tetragonal Sn2LaKO6 (space group P4/mmm) (uniaxial [100] strain of -1.2%) was studied in SCAN, where its energy relative to the unstrained cell equals 1.785 meV/atom and its uniaxial stress, positive in tension equals -3.378 GPa.
Within HSE06, tetragonal AlCu3Ag4 (space group I4/mmm) (uniaxial [001] strain of +3.6%) is found to have a calculated band gap of 0.0 eV.
Ag2ZrWO6 (space group R3) was studied in HSE06, where its energy of formation equals -1.9 eV/atom.
Within v2-sregTM, MgTi3Co4 (space group R-3m) is found to have a density of states within about 0.2 eV of the Fermi level of 0.399 states/eV per atom, a spin polarisation near the Fermi level of 82.06 % and a largest spin moment on one atom of 0.942 μB.
Within HSE06, trigonal Ac2O3 (space group P-3m1) (-2% isotropic strain within the (0001) plane) is found to have a volume of 18 Å³/atom. When unstrained Ac2O3 (P-3m1) is measured, the volume is 18.16 Å³/atom (diffraction).
monoclinic Al5GaP4Sb2 (space group Cm) was studied in PBEsol, where its volume equals 23 Å³/atom.
NbW3Se7Te (space group P3m1) was studied in rev-vdW-DF2, where its density of states within about 0.4 eV of the Fermi level equals 0.294 states/eV per atom.
rhombohedral Mg3Pb2S4Se (space group R3m) was studied in EV93, where its calculated smallest direct gap equals 1.540 eV.
Within revTPSS, hexagonal Ga2CuZr6 (space group P-62m) is found to have a density of states within about 0.2 eV of the Fermi level of 1.155 states/eV per atom.
Within r2SCAN, trigonal AgCo4Ir (space group P3m1) is found to have a bulk modulus of 203 GPa.
Within MACE-MPA-0 (machine-learned potential), trigonal AlLuSi2 (space group P-3m1) is found to have a volume of 19 Å³/atom.
Within r2SCAN, cubic FeSi (space group Pm-3m) (uniaxial [001] strain of -0.5%) is found to have a volume of 10 Å³/atom.